Formula; Space group; Case; Theory; Remark; V/N [Å^3/atom]; measured
Ca3SiO; Imma; -1% uniaxial strain parallel to [010]; DFT (PBEsol); -; 20; unstrained Ca3SiO (Pnma): volume = 20.98 Å³/atom (diffraction)
Co2Pd2Cu3; Imm2; -1% uniaxial strain parallel to [100]; EAM (force field); -; 13; -
L10 CoPt; -; -; optB88-vdW; -; 13; volume = 13.34 Å³/atom (diffraction)
NaSnCl3; Pm; -; SevenNet-l3i5 (machine-learned potential); -; 34; -
ZnLuAlSe4; I-4; -; AM05; -; 27; -
zincblende HgSe; -; -; PET-MAD-S 1.6 (machine-learned potential); -; 30; volume = 27.98 Å³/atom (diffraction)
Mg3Y4Co2; P2/m; +0.75% uniaxial strain along [100]; DFT (r2SCAN); -; 24; -
V2MoGe6; C222; -; r2SCAN+D3(BJ); -; 14; -
LaMnNP; P4/nmm; ferromagnetic order; hybrid DFT (HSE06); doubtful; 15; -
I2Br; C2; -; MACE-MPA-0+D3(BJ) (machine-learned potential); -; 41; -
PbRuO3; P21/m; pressurized to 4 GPa; HSE06+D3; -; 13; -
Mg3AsCl3; Pm; -; hybrid DFT (HSE06); -; 29; -